Relaxed structures from a DFT study of Mn on Zr's site in PbZrO3 (Pbam)

They can include metastable forms and reference structures, such as a clean host or a free molecule. Learned potentials proposed many of the starting structures, and made any amorphous part.

A periodic cell (MnO48Pb16Zr15, net moment 3 μB), relaxed in HSE06:
80
Lattice="-5.9157 0 8.2202 5.9157 0 8.2202 0 11.8259 0" pbc="T T T"
O -0.126 8.914 1.791
O 0.279 3.003 1.905
Mn 1.453 4.47 2.068
O 0.08 5.785 2.146
Zr -1.361 7.3 2.056
O 0.009 0.051 2.359
Pb 1.099 1.604 4.006
O 1.547 4.245 3.978
Pb -1.777 4.392 3.958
O -1.326 1.835 4.099
Pb 1.784 7.246 4.063
O -1.605 7.629 4.1
O 1.314 10.022 4.112
Pb -1.092 10.319 4.268
O 0.02 0.019 5.829
O 2.946 5.908 5.816
O -2.938 5.879 5.908
O -2.885 11.764 6.015
Zr 1.422 4.453 6.144
O 0.055 5.957 6.054
O 3.026 11.79 6.056
Zr -1.55 1.486 6.159
Zr 4.385 1.487 6.17
Zr -1.404 7.337 6.183
Zr -4.353 10.379 6.184
Zr 1.579 10.384 6.155
O 0.161 2.847 6.339
O 3.105 3.071 6.26
O -3.19 8.684 6.276
O -0.242 9.047 6.339
O -2.839 3.036 6.438
O 2.773 8.739 6.431
O -1.202 1.216 8.228
O 4.702 1.341 8.242
Pb 1.138 1.591 8.191
O 1.752 4.637 8.198
O -1.774 7.116 8.221
O 4.183 7.052 8.211
Pb 1.837 7.467 8.232
Pb 4.778 10.194 8.226
Pb -1.147 10.295 8.216
O -4.695 10.581 8.211
O 1.18 10.639 8.218
Pb -4.73 1.787 8.308
Pb 4.163 4.335 8.258
Pb -1.888 4.404 8.315
Pb -4.152 7.386 8.323
O -4.244 4.618 8.356
O 2.86 8.766 10.021
O -0.135 8.941 10.027
O 0.183 2.811 10.076
O 3.178 3.119 10.137
O -3.124 8.739 10.065
O -2.862 3.128 10.169
Zr -1.557 1.442 10.287
Zr 4.331 1.41 10.277
Zr 1.391 4.473 10.273
Zr -1.404 7.403 10.272
Zr 1.554 10.326 10.28
Zr -4.372 10.362 10.285
O -2.969 0.01 10.406
O 2.905 0.037 10.392
O -0.081 5.852 10.359
O -3.092 5.857 10.497
O 2.976 5.888 10.543
O -0.034 11.807 10.623
Pb -1.909 4.382 12.206
Pb 1.106 1.493 12.29
O -1.304 1.81 12.321
O 1.608 4.145 12.336
O -1.667 7.628 12.303
O 1.324 10.002 12.318
Pb -1.109 10.375 12.412
Pb 1.866 7.434 12.476
O 0.018 0.004 14.002
O 0.055 5.958 14.29
Zr 1.43 4.453 14.369
Zr -1.424 7.339 14.357
O 0.163 2.857 14.606
O -0.23 9.016 14.559

A periodic cell (MnO48Pb16Zr15, charge -1, net moment 4 μB), relaxed in HSE06 with forces of up to 0.11 eV/Å left:
80
Lattice="-5.9157 0 8.2202 5.9157 0 8.2202 0 11.8259 0" pbc="T T T"
O -0.168 8.982 1.821
O 0.285 2.902 1.944
Mn 1.435 4.46 2.061
Zr -1.448 7.413 2.053
O -0.151 5.915 2.344
O 0.005 0.024 2.392
Pb -1.614 4.528 3.816
Pb 1.127 1.636 3.958
O 1.562 4.201 4.029
Pb 1.715 7.178 3.987
O -1.293 1.799 4.104
O -1.71 7.723 4.128
O 1.319 10.019 4.111
Pb -1.077 10.417 4.164
O 0.002 11.801 5.839
O -2.992 5.91 5.898
O 2.898 5.94 5.872
O -0.003 5.923 5.966
O -2.888 11.782 6.027
Zr -1.527 1.496 6.146
Zr 1.414 4.457 6.136
Zr 1.57 10.383 6.139
O 3.018 11.797 6.059
Zr 4.395 1.484 6.167
Zr -1.422 7.355 6.17
Zr -4.337 10.392 6.185
O 3.117 3.076 6.301
O 0.176 2.828 6.363
O -3.182 8.701 6.375
O -0.186 8.985 6.396
O -2.855 3.005 6.459
O 2.81 8.781 6.473
O -1.139 1.173 8.216
O 4.721 1.29 8.237
Pb 1.201 1.575 8.155
Pb 4.155 4.41 8.162
O 1.759 4.642 8.206
O 4.135 7.04 8.227
O -1.788 7.096 8.217
Pb 1.789 7.509 8.183
Pb -1.138 10.267 8.175
Pb 4.774 10.261 8.173
O -4.7 10.586 8.22
O 1.177 10.659 8.222
Pb -4.7 1.79 8.274
Pb -1.881 4.358 8.302
O -4.231 4.57 8.328
Pb -4.143 7.402 8.257
O 2.787 8.785 9.977
O -0.148 8.928 10.03
O 0.306 2.721 10.097
O 3.234 3.178 10.15
O -3.143 8.717 10.054
O -2.616 3.063 10.154
Zr -1.491 1.379 10.264
Zr 4.367 1.466 10.264
Zr 1.401 4.468 10.283
Zr -1.421 7.392 10.275
Zr -4.361 10.353 10.28
Zr 1.554 10.373 10.282
O 2.932 0.059 10.401
O -0.143 5.787 10.351
O -2.952 11.814 10.413
O -3.124 5.875 10.514
O 2.881 5.944 10.636
O -0.006 11.755 10.671
Pb -1.889 4.319 12.125
Pb 1.138 1.571 12.29
O -1.265 1.798 12.333
O 1.482 4.115 12.342
O -1.642 7.614 12.309
O 1.36 9.988 12.334
Pb -1.077 10.347 12.434
Pb 1.832 7.424 12.455
O 0 11.793 14.049
O 0.002 5.918 14.347
Zr 1.432 4.458 14.361
Zr -1.448 7.339 14.354
O 0.176 2.826 14.624
O -0.214 8.995 14.565

A periodic cell (MnO48Pb16Zr15, charge -2, net moment 5 μB), relaxed in HSE06 with forces of up to 0.13 eV/Å left:
80
Lattice="-5.9157 0 8.2202 5.9157 0 8.2202 0 11.8259 0" pbc="T T T"
O -0.132 8.953 1.787
O 0.225 2.655 1.913
Mn 1.319 4.487 2.007
Zr -1.423 7.4 2.067
O -0.113 5.957 2.345
O -0.078 11.737 2.386
Pb 1.146 1.681 3.879
Pb -1.747 4.533 3.958
Pb 1.74 7.203 4.027
O -1.327 1.764 4.109
O -1.665 7.765 4.126
O 1.317 10.015 4.116
O 1.649 4.077 4.17
Pb -1.104 10.441 4.166
O -2.924 5.89 5.748
O 2.936 5.941 5.832
O -0.018 11.781 5.877
O 0.017 5.928 5.985
O -2.909 11.78 6.031
Zr -1.526 1.477 6.149
Zr 1.562 10.38 6.142
O 3.015 11.786 6.07
Zr 4.383 1.475 6.16
Zr 1.417 4.44 6.167
Zr -1.417 7.366 6.164
Zr -4.352 10.373 6.188
O 0.16 2.838 6.409
O -2.827 3.016 6.422
O -3.188 8.69 6.371
O 2.795 8.768 6.446
O -0.177 8.977 6.413
O 3.109 3.042 6.458
O -4.124 4.778 8.148
O -1.168 1.163 8.227
O 4.726 1.178 8.222
Pb 1.186 1.541 8.173
Pb -4.735 1.628 8.247
Pb 4.134 4.364 8.201
O 1.794 4.732 8.235
O -1.778 7.095 8.211
O 4.15 7.061 8.222
Pb 1.81 7.494 8.195
Pb -1.147 10.262 8.189
Pb 4.757 10.273 8.217
O -4.718 10.653 8.218
O 1.187 10.664 8.222
Pb -1.883 4.345 8.258
Pb -4.138 7.36 8.276
O -3.105 8.774 10.047
O 2.785 8.78 10.009
O -0.153 8.986 10.017
O 0.265 2.751 10.092
O -2.657 3.082 10.1
O 3.2 3.131 10.068
Zr -1.53 1.403 10.266
Zr 4.365 1.449 10.264
Zr 1.401 4.459 10.283
Zr -1.411 7.394 10.288
Zr -4.381 10.34 10.286
Zr 1.533 10.355 10.282
O -3.026 0.046 10.389
O 2.888 0.045 10.418
O -0.045 5.87 10.371
O -2.968 5.997 10.638
O 2.917 5.93 10.662
O -0.02 11.786 10.656
Pb -1.952 4.375 12.094
Pb 1.132 1.492 12.264
O -1.322 1.773 12.333
O 1.61 4.083 12.311
O -1.568 7.734 12.331
O 1.321 10.007 12.341
Pb 1.837 7.402 12.418
Pb -1.105 10.327 12.426
O 0.023 0.003 14.038
O 0.064 5.979 14.279
Zr 1.422 4.447 14.355
Zr -1.43 7.355 14.356
O 0.146 2.861 14.634
O -0.222 9.035 14.589

A periodic cell (MnO48Pb16Zr15, charge -3, net moment 4 μB), relaxed in HSE06:
80
Lattice="-5.9157 0 8.2202 5.9157 0 8.2202 0 11.8259 0" pbc="T T T"
O 0.247 2.614 1.913
O -0.285 9.123 1.852
Mn 1.055 4.509 2.131
O 0.296 6.431 2.067
Zr -1.465 7.436 2.083
O -0.03 11.788 2.489
Pb -1.556 4.371 3.822
Pb 1.721 7.327 3.832
Pb 1.162 1.633 3.886
O -1.289 1.808 4.145
O -1.594 7.65 4.134
O 1.272 9.992 4.149
O 1.61 4.12 4.184
Pb -1.131 10.406 4.166
O -0.061 11.759 5.911
O -2.955 0.018 6.026
O 2.984 5.875 5.973
O -3.037 5.99 5.951
O -0.001 5.909 6.101
O 2.996 11.782 6.072
Zr -1.537 1.5 6.185
Zr 4.361 1.474 6.197
Zr 1.399 4.462 6.195
Zr -1.427 7.34 6.22
O -3.086 8.798 6.21
Zr -4.338 10.364 6.205
Zr 1.544 10.378 6.163
O 0.144 2.837 6.469
O 3.086 3.02 6.46
O 2.819 8.79 6.485
O -0.144 8.949 6.462
O -2.903 2.983 6.575
Pb -4.696 1.65 8.24
Pb 1.156 1.609 8.224
Pb 4.108 4.427 8.185
Pb 1.784 7.475 8.171
Pb -1.147 10.246 8.153
Pb 4.711 10.26 8.178
O -4.702 10.617 8.241
O 1.18 10.651 8.245
O -1.184 1.137 8.251
O 4.683 1.15 8.252
O 1.8 4.679 8.27
O -4.225 4.773 8.263
O 4.152 7.086 8.251
O -1.771 7.228 8.257
Pb -1.971 4.354 8.43
Pb -4.298 7.164 8.351
O 0.202 2.821 10.049
O 2.758 8.759 10.024
O -0.216 9.066 10.064
O -2.711 3.011 10.154
O 3.17 3.089 10.198
Zr -1.525 1.384 10.297
Zr 4.367 1.423 10.274
Zr 1.407 4.471 10.346
O 0.029 5.951 10.334
Zr -1.393 7.389 10.29
O -3.232 8.684 10.252
Zr -4.415 10.346 10.292
Zr 1.521 10.359 10.3
O -2.994 11.816 10.433
O 2.965 11.789 10.472
O -2.872 5.935 10.613
O 3 5.889 10.625
O 0.048 0.031 10.683
Pb -1.993 4.367 12.129
O 1.285 10.01 12.349
Pb 1.099 1.481 12.365
O -1.311 1.772 12.365
O 1.366 4.159 12.365
O -1.515 7.708 12.36
Pb -1.093 10.274 12.45
Pb 1.857 7.381 12.527
O 0.021 0.013 14.053
Zr 1.437 4.441 14.382
O 0.038 5.966 14.402
Zr -1.451 7.334 14.369
O -0.208 9.033 14.587
O 0.13 2.849 14.708

A periodic cell (MnO48Pb16Zr15, charge +2, net moment 3 μB), relaxed in HSE06 with forces of up to 0.15 eV/Å left:
80
Lattice="-5.9157 0 8.2202 5.9157 0 8.2202 0 11.8259 0" pbc="T T T"
O -0.139 8.961 1.811
O 0.334 3.17 1.901
Zr -1.349 7.292 2.041
O 0.131 5.852 2.198
O 0.025 0.125 2.325
Pb -1.742 4.317 3.955
O 1.611 4.261 3.955
O -1.404 1.847 4.11
Pb 1.742 7.198 4.128
O -1.594 7.671 4.095
O 1.295 10.098 4.098
Pb 1.143 1.356 4.217
Pb -1.098 10.18 4.209
O -0.048 0.007 5.811
O 2.9 5.965 5.825
O -3.036 5.977 5.858
O 2.869 0.084 6.01
O 0.011 5.899 5.994
O -3.058 0.111 6.093
Zr 1.412 4.436 6.133
Zr -1.544 1.465 6.17
Zr 4.369 1.452 6.173
O 3.2 3.164 6.244
Zr -1.427 7.31 6.153
Zr -4.365 10.338 6.165
Zr 1.559 10.329 6.188
O 0.244 2.777 6.288
O -0.203 8.997 6.322
O -3.073 8.79 6.39
O 2.84 8.799 6.451
O -2.698 3.202 6.555
O -1.185 1.22 8.223
Pb -4.719 1.44 8.206
O 4.712 1.417 8.247
Pb 1.157 1.55 8.214
Pb 4.142 4.284 8.212
O 1.772 4.605 8.192
O -1.782 6.84 8.219
O 4.202 7.064 8.223
Pb -4.183 7.412 8.238
Pb 4.746 10.148 8.216
Pb -1.192 10.279 8.234
O 1.167 10.648 8.211
O -4.737 10.694 8.211
Pb -1.987 4.454 8.319
Pb 1.838 7.441 8.262
O -4.208 4.801 8.358
O -3.061 8.795 9.95
O 2.834 8.758 10.034
O -0.146 8.906 9.971
O 0.2 2.799 10.093
O 3.238 3.141 10.14
O -2.792 3.277 10.074
Zr 4.287 1.341 10.305
Zr -1.52 1.421 10.282
Zr 1.404 4.442 10.272
Mn -4.387 4.601 10.315
Zr -1.417 7.376 10.307
Zr -4.357 10.349 10.268
Zr 1.518 10.304 10.273
O 2.865 0.014 10.371
O -3.008 0.062 10.377
O -0.036 5.856 10.375
O -3.096 5.939 10.563
O 2.956 5.933 10.56
O -0.104 11.761 10.588
O -1.353 1.817 12.319
O 1.659 4.104 12.348
Pb -1.851 4.337 12.322
Pb 1.871 7.347 12.317
O -1.622 7.66 12.309
O 1.287 10.024 12.325
Pb 1.11 1.542 12.39
Pb -1.127 10.372 12.376
O -0.081 11.788 14.057
O -0.036 5.858 14.273
Zr 1.411 4.47 14.37
Zr -1.418 7.344 14.358
O 0.281 2.758 14.504
O -0.15 8.956 14.636

A periodic cell (MnO48Pb16Zr15, charge +3, net moment 2 μB), relaxed in DD-RSH-CAM with forces of up to 0.12 eV/Å left:
80
Lattice="-5.9157 0 8.2202 5.9157 0 8.2202 0 11.8259 0" pbc="T T T"
O 0.26 3.232 1.776
O -0.168 8.969 1.824
O 0.231 5.944 2.051
Zr -1.331 7.311 2.065
O 0.058 0.114 2.288
Pb -1.779 4.223 3.948
O 1.405 4.223 3.928
Pb 1.874 7.37 3.958
O -1.317 1.781 4.096
O -1.591 7.546 4.091
O 1.288 10.125 4.106
Pb 1.095 1.283 4.203
Pb -1.089 10.165 4.299
O 3.217 5.582 5.499
O 0.018 0.015 5.872
O 2.994 2.953 5.93
O 3.013 11.776 6.013
O -2.871 5.85 6.081
O 0.142 5.975 6.15
Zr -4.378 10.378 6.15
O -2.968 11.809 6.056
Zr -1.58 1.44 6.161
Zr 4.385 1.442 6.208
Zr 1.349 4.4 6.169
Zr -1.37 7.27 6.179
O -3.182 8.71 6.173
Zr 1.616 10.316 6.176
O 2.754 8.64 6.338
O -0.253 9.044 6.264
O 0.118 2.857 6.359
O -2.838 3.028 6.445
Pb -4.749 1.6 8.112
O 1.841 4.494 8.147
O -1.24 1.301 8.239
O 4.68 1.355 8.223
Pb 1.119 1.641 8.226
Pb -1.839 4.37 8.173
O 4.189 7.099 8.158
O -1.741 7.252 8.237
Pb -4.123 7.385 8.224
Pb 4.785 10.116 8.228
Pb -1.135 10.153 8.176
O 1.184 10.469 8.215
O -4.727 10.558 8.185
Pb 1.867 7.512 8.286
O -4.113 4.74 8.395
Pb 4.136 4.464 8.498
O 0.238 2.831 10.024
O 2.815 8.711 10.079
O -0.192 8.986 10.081
Zr -1.513 1.377 10.247
O 3.225 3.05 10.216
O -3.189 8.672 10.171
Zr 4.288 1.283 10.286
O -2.862 3.227 10.325
Zr 1.399 4.467 10.291
Mn -4.382 4.616 10.251
O 3.149 5.738 10.298
O 0.035 5.902 10.322
Zr -1.355 7.356 10.282
Zr 1.533 10.29 10.284
Zr -4.362 10.367 10.264
O -2.936 11.821 10.416
O 2.882 11.792 10.378
O -0.033 0.059 10.639
O -2.95 5.787 10.696
Pb 1.118 1.531 12.307
O -1.247 2.144 12.283
Pb -2.356 4.028 12.282
O 1.666 4.22 12.339
O -1.603 7.714 12.301
O 1.272 9.98 12.314
Pb -1.146 10.232 12.378
Pb 1.878 7.52 12.527
O -0.001 0.082 13.983
O 0.173 6.027 14.311
Zr -1.362 7.307 14.317
Zr 1.442 4.471 14.372
O -0.233 9.003 14.509
O 0.203 2.85 14.62

A periodic cell (MnO48Pb16Zr15, charge +1, net moment 2 μB), relaxed in DD-RSH-CAM:
80
Lattice="-5.9157 0 8.2202 5.9157 0 8.2202 0 11.8259 0" pbc="T T T"
O 0.231 5.864 2.039
O 0.336 3.155 2.058
Zr -1.285 7.185 2.07
O -0.2 8.962 2.057
O -0.001 0.073 2.27
Pb 1.829 7.586 3.922
Pb -1.757 4.078 3.996
O 1.75 4.522 3.987
O -1.374 1.758 4.104
O -1.632 7.439 4.093
Pb -1.108 10.086 4.139
O 1.274 10.12 4.116
Pb 1.092 1.375 4.351
O -0.021 0.047 5.893
O 2.855 0.061 6.049
O -3.109 8.801 6.04
O 0.235 2.829 6.135
O 3.166 3.119 6.117
Zr 1.428 4.509 6.055
O -3.03 0.04 6.199
Zr -1.6 1.403 6.169
Zr 4.338 1.396 6.155
O 0.029 5.921 6.197
Zr -1.416 7.289 6.167
O -0.246 9.029 6.183
Zr 1.532 10.321 6.192
Zr -4.399 10.354 6.192
O -2.785 3.1 6.294
O 2.793 8.763 6.256
O 2.983 5.91 6.448
O -2.968 5.95 6.402
Pb -4.814 1.652 8.018
Pb 4.064 4.286 8.073
O 4.648 1.538 8.234
O -1.272 1.601 8.225
Pb 1.105 1.839 8.207
O 1.652 4.197 8.191
Pb -1.866 4.259 8.187
Pb 1.944 7.398 8.235
O -1.634 7.606 8.235
Pb -1.22 9.976 8.183
O 1.153 10.325 8.222
O -4.729 10.364 8.224
Pb -4.109 7.136 8.284
O 4.355 7.586 8.251
Pb 4.753 9.937 8.255
O -4.22 4.487 8.375
O 3.026 5.9 10.06
O -3.007 5.93 10.182
O 0.051 5.933 10.246
Zr 1.48 10.345 10.243
O -2.977 -0.001 10.304
O 2.852 0.014 10.339
Zr 4.295 1.296 10.269
Zr -1.604 1.404 10.258
O 0.208 2.852 10.266
O 3.232 3.092 10.296
O -2.851 3.217 10.271
Zr 1.452 4.496 10.274
Mn -4.285 4.558 10.273
Zr -1.376 7.326 10.281
O -3.18 8.729 10.324
O 2.744 8.753 10.3
O -0.255 9.02 10.273
Zr -4.398 10.396 10.257
O -0.046 0.068 10.537
Pb 1.038 1.476 12.173
Pb -1.831 4.153 12.245
O -1.357 1.774 12.312
O 1.743 4.389 12.339
O -1.695 7.462 12.335
Pb 1.888 7.706 12.299
O 1.231 10.127 12.325
Pb -1.127 10.194 12.363
O -0.016 0.066 14.184
Zr 1.438 4.485 14.349
Zr -1.403 7.314 14.362
O -0.233 9.022 14.411
O 0.192 2.875 14.524
O 0.034 5.927 14.457

A periodic cell (MnO48Pb16Zr15, net moment 3 μB), relaxed in DD-RSH-CAM with forces of up to 0.11 eV/Å left:
80
Lattice="-5.9157 0 8.2202 5.9157 0 8.2202 0 11.8259 0" pbc="T T T"
O 0.157 5.832 1.968
O -0.178 8.959 1.99
O 0.347 3.015 2.081
Zr -1.313 7.213 2.077
O 0.043 0.13 2.237
Pb 1.131 1.662 3.843
O 1.674 4.455 3.976
O -1.32 1.76 4.074
Pb -1.767 4.095 4.055
O -1.643 7.38 4.097
Pb 1.826 7.689 4.138
O 1.274 10.109 4.118
Pb -1.106 10.144 4.283
O -3.038 0.059 6.013
O -3.094 8.808 6.011
O -0.077 11.763 5.981
O 2.99 0.007 6.132
O 3.143 3.111 6.075
Zr 1.437 4.495 6.076
Zr -1.528 1.399 6.16
Zr 4.348 1.486 6.184
O 0.18 2.866 6.214
O -2.759 3.096 6.187
O 0.021 5.916 6.22
Zr -1.447 7.269 6.179
O 2.735 8.749 6.162
O -0.234 8.974 6.184
Zr -4.361 10.356 6.204
Zr 1.553 10.45 6.188
O -2.962 5.889 6.418
O 2.928 5.971 6.367
Pb 1.902 7.446 8.126
O -1.318 1.555 8.21
O 4.665 1.612 8.237
Pb 1.107 1.872 8.177
O 1.678 4.22 8.192
Pb -1.878 4.265 8.202
O -1.68 7.593 8.238
O 4.305 7.594 8.226
Pb -1.144 9.975 8.209
O 1.225 10.263 8.209
O -4.679 10.352 8.219
O -4.3 4.278 8.34
Pb 4.064 4.335 8.34
Pb 4.769 9.943 8.291
Pb -4.759 1.883 8.362
Pb -4.105 7.224 8.482
O 3.041 5.856 10.035
O 0.134 2.894 10.146
O -3.04 5.872 10.078
O -0.205 8.95 10.196
Zr 4.282 1.335 10.255
Zr -1.482 1.365 10.277
O 3.19 3.098 10.262
O -2.885 3.174 10.296
Mn -4.378 4.471 10.266
Zr 1.395 4.481 10.289
O 0.008 5.918 10.257
Zr -1.397 7.334 10.3
O -3.195 8.722 10.305
O 2.767 8.728 10.32
Zr 1.502 10.349 10.258
Zr -4.38 10.407 10.266
O 2.915 11.796 10.29
O -3.012 0.058 10.358
O -0.055 11.802 10.453
Pb -1.863 4.145 12.205
O -1.334 1.778 12.311
O 1.719 4.391 12.333
O -1.721 7.427 12.333
Pb 1.866 7.72 12.262
O 1.242 10.087 12.316
Pb -1.105 10.306 12.495
Pb 1.136 1.484 12.589
O -0.023 0.015 14.016
O 0.261 2.791 14.406
Zr 1.439 4.5 14.362
O 0.011 5.9 14.42
Zr -1.391 7.295 14.362
O -0.24 9.038 14.402

A periodic cell (MnO48Pb16Zr15, charge -1, net moment 4 μB), relaxed in DD-RSH-CAM:
80
Lattice="-5.9157 0 8.2202 5.9157 0 8.2202 0 11.8259 0" pbc="T T T"
Zr -1.449 7.39 2.022
Mn 1.447 4.486 2.071
O 0.089 0.103 2.215
O 0.197 3.022 2.179
O -0.194 9.012 2.164
O -0.089 5.956 2.288
Pb -1.482 4.415 3.558
Pb 1.714 7.312 3.694
Pb 1.119 1.658 3.827
Pb -1.058 10.178 4.019
O -1.241 1.584 4.123
O 1.654 4.38 4.073
O 1.275 10.261 4.129
O -1.753 7.572 4.154
Zr -1.525 1.495 6.133
Zr 1.383 4.48 6.108
Zr 1.59 10.427 6.125
O 2.971 0.022 6.192
Zr 4.412 1.438 6.157
O 0.197 2.81 6.232
O 3.166 3.106 6.212
O -0.008 5.913 6.167
Zr -1.425 7.319 6.158
O -0.206 8.974 6.219
Zr -4.346 10.454 6.157
O -2.886 11.795 6.234
O -3.152 8.75 6.285
O 2.804 8.775 6.307
O -0.054 11.735 6.277
O -2.86 3.015 6.404
O -3.026 5.917 6.378
O 2.922 5.901 6.415
Pb 4.142 4.391 7.873
Pb 4.821 10.187 7.939
Pb -1.13 10.348 7.851
Pb -4.097 7.539 8.024
Pb 1.836 7.561 7.986
Pb 1.171 1.791 8.103
Pb -4.749 1.905 8.202
O 1.613 4.229 8.227
Pb -1.984 4.32 8.195
O -1.707 7.435 8.242
O 4.221 7.501 8.244
O -4.654 10.226 8.243
O 1.266 10.226 8.232
O -1.2 1.492 8.251
O 4.658 1.579 8.254
O -4.304 4.279 8.364
Zr 4.338 1.398 10.245
Zr -1.408 7.348 10.245
Zr 1.552 10.385 10.222
Zr -1.486 1.386 10.256
O 0.284 2.729 10.286
O -2.698 3.002 10.334
Zr 1.429 4.505 10.258
O -0.079 5.83 10.287
O -3.185 8.69 10.334
O 2.722 8.709 10.342
Zr -4.357 10.397 10.258
O 2.969 11.801 10.299
O 3.154 3.051 10.383
O -3.089 5.845 10.364
O 2.98 5.846 10.418
O -0.169 8.913 10.434
O -2.879 11.75 10.392
O -0.004 11.716 10.544
Pb -1.888 4.281 12.068
Pb -1.085 10.28 12.093
Pb 1.179 1.781 12.191
Pb 1.801 7.706 12.23
O -1.743 7.345 12.329
O -1.196 1.657 12.364
O 1.476 4.217 12.361
O 1.359 10.114 12.366
Zr 1.422 4.495 14.337
Zr -1.441 7.343 14.316
O -0.056 11.726 14.444
O -0.095 5.828 14.514
O -0.155 8.906 14.477
O 0.186 2.836 14.559

A periodic cell (MnO48Pb16Zr15, charge -2, net moment 5 μB), relaxed in DD-RSH-CAM with forces of up to 0.11 eV/Å left:
80
Lattice="-5.9157 0 8.2202 5.9157 0 8.2202 0 11.8259 0" pbc="T T T"
O -0.172 8.978 1.83
O 0.217 2.679 1.95
Mn 1.319 4.524 2.017
Zr -1.419 7.384 2.07
O -0.08 6.009 2.338
O -0.066 11.737 2.323
Pb 1.136 1.747 3.879
Pb -1.814 4.485 3.936
Pb 1.804 7.252 3.96
O -1.296 1.713 4.11
O -1.687 7.741 4.134
O 1.293 10.059 4.114
O 1.667 4.077 4.178
Pb -1.06 10.403 4.156
O -2.956 5.917 5.799
O 2.913 5.954 5.892
O -0.006 5.901 6.027
O -0.054 11.739 5.953
Zr -1.524 1.466 6.145
Zr 1.573 10.403 6.143
O -2.926 11.808 6.057
O 2.989 11.811 6.083
Zr 4.383 1.453 6.157
Zr 1.417 4.465 6.163
Zr -1.399 7.337 6.161
Zr -4.348 10.415 6.182
O -3.198 8.708 6.336
O 0.195 2.819 6.38
O -2.783 3.039 6.384
O 3.134 3.047 6.442
O 2.795 8.791 6.421
O -0.184 8.959 6.383
O -4.153 4.627 8.148
O -1.179 1.27 8.233
O 4.722 1.298 8.225
Pb 1.145 1.626 8.182
Pb -1.927 4.271 8.249
Pb 4.081 4.271 8.201
O 1.774 4.613 8.243
O -1.781 7.188 8.214
O 4.163 7.176 8.217
Pb 1.853 7.584 8.175
Pb -1.095 10.219 8.153
Pb 4.796 10.198 8.208
O -4.703 10.525 8.214
O 1.199 10.553 8.22
Pb -4.778 1.721 8.253
Pb -4.091 7.476 8.25
O 0.267 2.775 10.142
O -2.651 3.062 10.142
O 3.205 3.106 10.113
O -3.17 8.724 10.091
O 2.75 8.765 10.052
O -0.188 9.007 10.062
Zr -1.532 1.36 10.27
Zr 4.368 1.414 10.271
Zr 1.394 4.489 10.28
Zr -1.391 7.381 10.28
Zr -4.387 10.364 10.284
Zr 1.536 10.378 10.282
O -3.008 0.015 10.363
O 2.917 0.016 10.395
O -0.031 5.89 10.367
O 2.947 5.897 10.627
O -2.94 5.979 10.635
O 0.004 11.81 10.599
Pb -1.957 4.338 12.055
Pb 1.096 1.579 12.249
O -1.304 1.741 12.332
O 1.652 4.095 12.308
O -1.613 7.721 12.327
O 1.306 10.032 12.343
Pb 1.876 7.476 12.444
Pb -1.069 10.256 12.452
O -0.008 11.793 14.101
O 0.034 5.952 14.277
Zr 1.414 4.468 14.358
Zr -1.432 7.323 14.355
O -0.225 9.009 14.539
O 0.18 2.835 14.568

A periodic cell (MnO48Pb16Zr15, charge -3, net moment 4 μB), relaxed in DD-RSH-CAM with forces of up to 0.14 eV/Å left:
80
Lattice="-5.9157 0 8.2202 5.9157 0 8.2202 0 11.8259 0" pbc="T T T"
O 0.218 2.617 1.948
Mn 1.173 4.477 2.111
O 0.241 6.369 2.059
Zr -1.481 7.376 2.063
O -0.287 9.12 2.077
O -0.044 11.804 2.399
Pb 1.675 7.278 3.682
Pb 1.098 1.624 3.825
Pb -1.61 4.316 3.827
Pb -1.15 10.319 3.907
O -1.256 1.694 4.182
O 1.683 4.278 4.198
O -1.603 7.496 4.163
O 1.225 10.181 4.157
O 2.936 0.015 6.095
Zr 4.375 1.396 6.149
O -3.074 8.833 6.115
Zr 1.544 10.417 6.129
O -2.959 0.013 6.197
Zr -1.536 1.442 6.195
Zr 1.384 4.446 6.182
O 0.034 5.937 6.239
O -3.08 6.022 6.209
Zr -1.437 7.327 6.206
Zr -4.358 10.422 6.224
O -0.098 11.716 6.25
O 0.151 2.835 6.335
O 3.161 3.098 6.311
O 2.811 8.787 6.318
O 2.962 5.927 6.409
O -0.1 8.891 6.441
O -2.945 2.964 6.526
Pb 4.29 4.372 7.806
Pb 1.774 7.5 7.869
Pb -1.084 10.223 8.003
Pb 4.773 10.097 8.134
Pb -4.806 1.668 8.16
Pb 1.151 1.816 8.193
Pb -4.232 7.034 8.222
O 4.56 1.361 8.255
O -1.236 1.454 8.288
O 1.627 4.245 8.279
O -4.202 4.67 8.273
O -1.734 7.419 8.266
O 4.225 7.576 8.271
O 1.292 10.349 8.271
O -4.695 10.421 8.276
Pb -1.974 4.211 8.355
O 0.251 2.758 10.226
Zr -1.528 1.352 10.298
Zr 4.341 1.432 10.253
O -2.681 3.05 10.253
Zr 1.446 4.536 10.291
O 0.023 5.936 10.25
Zr -1.374 7.362 10.262
O -0.237 9.076 10.274
Zr -4.386 10.347 10.29
Zr 1.529 10.373 10.275
O -3.005 0.001 10.414
O -3.2 8.725 10.4
O 3.069 2.994 10.485
O 3.05 5.821 10.464
O -2.892 5.98 10.539
O 2.765 8.772 10.452
O 2.96 11.783 10.484
O 0.024 11.824 10.579
Pb 1.167 1.7 12.087
Pb -1.953 4.297 12.056
Pb -1.098 10.157 12.239
O -1.272 1.745 12.36
O 1.263 4.194 12.356
O -1.468 7.599 12.375
Pb 1.894 7.705 12.421
O 1.218 10.091 12.399
O -0.009 0.022 14.346
Zr 1.495 4.447 14.327
Zr -1.407 7.373 14.353
O -0.064 5.864 14.599
O -0.168 8.984 14.559
O 0.067 2.96 14.774
